Simulation summary

1. ordered Cd$_{0.75}$Zn$_{0.25}$S (P$\bar{4}$3m): evGW0 from r2SCAN evGW0 direct band gap 2.76 eV
2. In$_{4}$Se$_{3}$ (Pnnm): evGW0 from r2SCAN evGW0 direct band gap 0.82 eV; vs experimental value: band gap = 0.65 eV (approximate)
3. calcite-type GaBO$_{3}$: evGW0 from r2SCAN evGW0 direct band gap 7.58 eV
4. BeLiN (P2$_{1}$/c): evGW0 from r2SCAN evGW0 direct band gap 5.18 eV
5. Hf$_{2}$Li$_{4}$Si$_{3}$O$_{12}$ (R$\bar{3}$c): evGW0 from r2SCAN evGW0 direct band gap 7.84 eV
6. Sc$_{2}$SrS$_{4}$ (Pnma): evGW0 from r2SCAN evGW0 direct band gap 3.17 eV
7. B20 RuGe: evGW0 from r2SCAN evGW0 direct band gap 0.44 eV; vs experimental value: band gap = 0.15 eV (B20 cubic, ceramic, electrical resistivity)
8. ZnAlAsSe (R3m): evGW0 from r2SCAN evGW0 direct band gap 2.82 eV
9. Ba4Sn3O10 (Cmce): evGW0 from r2SCAN evGW0 direct band gap 5.52 eV
10. chalcopyrite ZnGeP$_{2}$ (I$\bar{4}$2d): evGW0 from r2SCAN evGW0 direct band gap 2.17 eV; vs experimental value: smallest direct gap = 2.34 eV (300 K, reflectance spectra)
11. BaPtAs$_{2}$O$_{8}$ (C2/m): evGW0 from r2SCAN evGW0 direct band gap 4.46 eV
12. ordered Hg$_{0.75}$Zn$_{0.25}$S (P$\bar{4}$3m): evGW0 from r2SCAN evGW0 direct band gap 1.02 eV
13. NaSbO$_{2}$ (C2/c): evGW0 from r2SCAN evGW0 direct band gap 3.32 eV
14. Bi$_{2}$BaO$_{6}$ (P$\bar{3}$1m): evGW0 from r2SCAN evGW0 direct band gap 3.45 eV; vs experimental value: band gap = 2.6 eV (powder, 295 K, diffuse reflectance)
15. BeCd$_{4}$Te$_{5}$ (I$\bar{4}$): evGW0 from r2SCAN evGW0 direct band gap 2.27 eV
16. Ti$_{5}$SrO$_{11}$ (P2$_{1}$/c): evGW0 from r2SCAN evGW0 direct band gap 4.86 eV
17. AlN (F$\bar{4}$3m): evGW0 from r2SCAN evGW0 direct band gap 6.50 eV; vs experimental value: AlN (F-43m): smallest direct gap = 5.93 eV (film, spectroscopic ellipsometry)
18. ZnSnSbP (Cc): evGW0 from r2SCAN evGW0 direct band gap 0.87 eV